Calculated properties

crystal  symmetry  system  functional  remark  result  experiment
Ba₂ZrTiO₆  Fm3̄m  at 15 GPa  rigid-ion Morse (force field)  -  volume 12.7 Å³/atom  -
Hg₃PO₄I  P2₁3  -  SevenNet-0+D3(BJ) (machine-learned potential)  -  formation energy -1.16 eV/atom  -
Ca₃V₂O₅F₂  I4/mmm  -  PBE+U  -  magnetic moment 0.00 μB/atom  -
KBiO2  R-3m  -  GGA-PBE  -  elastic Debye temperature 303.2 K  -
Zn₂SSe  R3̄m  -  PET-OMAD-S (machine-learned potential)  -  volume 17.1 Å³/atom  -
CuTe2I  P21/c  -  PBE+D3(BJ)  doubtful  hole mass (harmonic mean over directions) 0.810 m_e  -
BaSrTi₂O₆ (BST50)  Cm  under biaxial strain of +2% in the (001) plane  rigid-ion Morse (force field)  doubtful  energy relative to the unstrained cell 6.837 meV/atom; mean in-plane stress, positive in tension 4.236 GPa  -
Ni2Si  I4/mmm  on the lattice of Pt2Si  DFT-LDA  -  magnetic moment 0.00 μB/atom  -
cubic barium zirconate  Pm3̄m  starting from the Amm2 structure  r²SCAN  -  volume 14.9 Å³/atom  volume = 14.73 Å³/atom (diffraction)
LaTe3  -  sheet, -1% biaxial strain in its plane  PET-MAD-S 1.6 (machine-learned potential)  -  energy relative to the unstrained cell 2.668 meV/atom; mean in-plane stress, positive in tension -1.785 N/m  -
CoF₂ (cobalt(II) fluoride)  P4₂/mnm  -  PBE+U  -  calculated band gap 3.37 eV  -
HfTa₂NbSi₄  Pmm2  -  r²SCAN  -  volume 16.3 Å³/atom  -
Al₄AsSb₃  Cm  -  PBE0  -  calculated band gap 2.12 eV  -
NaSbO₂ (sodium antimonite)  P4mm  under biaxial strain of -2% in the (110) plane  GGA-PBEsol  -  lowest optical phonon at the zone centre (negative if imaginary) 191.0 cm⁻¹  -
GeSi11  Pmm2  +3% uniaxial strain along [010]  optB88-vdW  -  hole mass (harmonic mean over directions) 0.216 m_e; energy relative to the unstrained cell 8.704 meV/atom; uniaxial stress, positive in tension 4.432 GPa  -
AlNbO₄ (aluminum niobate)  P4̄m2  -  MACE-MPA-0 (machine-learned potential)  -  lowest optical phonon at the zone centre (negative if imaginary) 31.60 cm⁻¹  -
YBaPI₂  P6̄m2  at 6 GPa  r2SCAN+rVV10  -  hole mass (harmonic mean over directions) 0.231 m_e  -
PdAu₃Sn₂  C2/m  -  GGA-PBE  -  formation energy -0.14 eV/atom  -
AlBN2  P-6m2  -  optB88-vdW  -  volume 11.3 Å³/atom  -
beta-cobalt  -  -  vdW-DF-cx  -  bulk modulus 236 GPa  bulk modulus = 187 GPa (fcc)
monoclinic cesium hydrogen sulfate  -  -1.6% uniaxial deformation along [100]  GGA-PBEsol  -  lattice constant a 8.054 Å; lattice constant b 5.847 Å; lattice constant c 11.01 Å; density 3.388 g/cm³; mean distance to the nearest neighbour 1.569 Å; shortest distance from H to its first shell of neighbours 1.077 Å  CsHSO4 (P21/c): a = 8.214, b = 5.809, c = 10.984 Å (296 K, X-ray diffraction, on the paper's own axes); unstrained CsHSO4 (P21/c): density = 3.35 g/cm³
Sn3ZnO4  Cmmm  -  HSEsol  -  calculated band gap 0.00 eV  -
NbP (niobium phosphide)  P6̄m2  -  GGA-PBE  -  formation energy -1.02 eV/atom  -
SnO₂ (tin dioxide)  P4₁2₁2  at 6 GPa  PBE0@PBE  -  calculated band gap 3.47 eV  SnO2 (rutile, P42/mnm) at ambient pressure: band gap = 3.7 eV (0 K)